We ran PBE on In₄AlP₄As (Cm) (cell parameters taken from In₄AlP₄Sb) and found that its nearest-neighbor distance averaged over all atoms is 2.547 Å and its mean bond length between the As site and its 4 nearest neighbours is 2.645 Å.

When PtNi₃Si₄ (Pm) ((010)-plane biaxial strain: -1.2%) is calculated with PBE, the computed band gap E_g is 0.00 eV.

We ran PBE+D3 on high quartz (SiO₂) (remark: doubtful: it includes the strain energy of another functional's geometry) and found that its energy difference ΔE with respect to the I4/mmm phase is -23.59 meV per atom.

When In₂Ga₂P₂SbAs (Pm) (Pm configuration, 46% heteroatomic pairs) is calculated with r2SCAN, the length of lattice vector a is 6.846 Å, the cell length b is 4.153 Å, the c is 7.216 Å, the mass per unit volume is 5.081 g/cm^3 and the nearest-neighbor distance averaged over all atoms is 2.473 Å.

We ran PBEsol on Co (Fm-3m) and found that its DOS within ~0.2 eV of E_F is 1.138 states/eV per atom, its mean Fermi speed is 3.768 10⁵ m/s, its degree of spin polarisation around E_F is -74.08 %, its Voigt–Reuss–Hill shear modulus is 114.6 GPa, its Hill Young's modulus E_H is 296.8 GPa and its elastic stiffness coefficient c11 is 331.5 GPa. In experiments on it, the Young's modulus is 199.7 GPa (β (fcc), 298 K) and the C11 is 225 GPa (298 K). In experiments on Co (P63/mmc), the shear modulus is 79 GPa.

When In₂PSb (R3m) (cell parameters taken from In₂PAs) is calculated with HSE03, the computed band gap E_g is 0.00 eV.

We ran LDA on a sheet of GeSb2S2Te2 and found that its length of lattice vector a is 3.983 Å, its nearest-neighbor distance averaged over all atoms is 2.746 Å and its thickness d from the bottommost to the topmost atom is 10.12 Å.

When Cu2ScAlO4 (P2/m) is calculated with r2SCAN, the computed band gap E_g is 2.25 eV.